Crystal; Space group; Method; Cell volume per atom [Å^3/atom]; observed
tetragonal Fe₄PSe₃; P4mm; r²SCAN+rVV10; 20.1; -
plattnerite (PbO₂); -; r2SCAN meta-GGA; 14.1; volume 13.87 Å³/atom (diffraction)
trigonal BaInPbH; P3m1; HSE06 hybrid DFT; 27.5; -
monoclinic KVMoO₆; Cm; r²SCAN+rVV10; 14.2; -
NaLuO2; R-3m; r²SCAN+rVV10; 12.9; -
MoF3; P-62c; r2SCAN meta-GGA; 14.0; MoF3 (Pm-3m): volume 14.81 Å³/atom (diffraction)
tetragonal Fe₄CoB₂P; I4/mcm; r2SCAN meta-GGA; 9.5; -
cubic NdMgZn₂; Fm-3m; GGA-PBE; 21.3; -
orthorhombic Ca₂FeGaO₅; Ima2; r2SCAN meta-GGA; 12.3; Ca2FeGaO5 (Pnma): volume 12.31 Å³/atom (diffraction)
Li2SrGeS4; I-42m; GGA-PBE; 21.4; volume 20.73 Å³/atom (293 K, diffraction)
orthorhombic K₂P₄O₁₁; Pba2; r2SCAN meta-GGA; 15.4; -
CaB4; Pnma; r2SCAN meta-GGA; 9.8; -
triclinic SbCl₅·H₂O; P1; optB86b-vdW; 22.7; -
TaSe3; P63/mcm; r²SCAN+rVV10; 24.4; -
Hf2Ti2SbAs; I4mm; r2SCAN meta-GGA; 18.7; -
rhombohedral K₃Ag₃P₂; R-3m; GGA-PBE; 27.4; -
cubic Ti₂FeIr; Fm-3m; r2SCAN meta-GGA; 14.2; -
orthorhombic Na₂PtSe₂; Cmmm; r²SCAN+rVV10; 23.1; -
tetragonal AgIn₅Se₈; P-42m; GGA-PBE; 30.1; volume 27.86 Å³/atom (diffraction)
KCr2O3; R-3m; r2SCAN meta-GGA; 11.8; -
orthorhombic YPoCl; Cmcm; r²SCAN+rVV10; 32.6; -
cubic K3Sb; Fm-3m; r2SCAN meta-GGA; 37.8; volume 38.29 Å³/atom (diffraction)
cubic ordered Hf₀.₅Ti₀.₅V₂; F-43m; GGA-PBE; 15.7; -
orthorhombic Re₃Be₂Si₄; Immm; r2SCAN meta-GGA; 12.1; -